First-principles data

Crystal  Symmetry  lab value  Method  Remark  Formation energy [eV per atom]
ordered W0.5Mo0.5Co  No. 65  -  LAK  -  0.36
InGa5N4As2  No. 1  -  WC  doubtful: it includes the strain energy of another functional's geometry  -0.18
HfZnIn2  No. 123  -  rMS-RPBEl  -  -0.18
PtCu3  No. 12  PtCu3 (Pm-3m): formation enthalpy -43.2 kJ/mol  r²SCAN+SOC  -  -0.11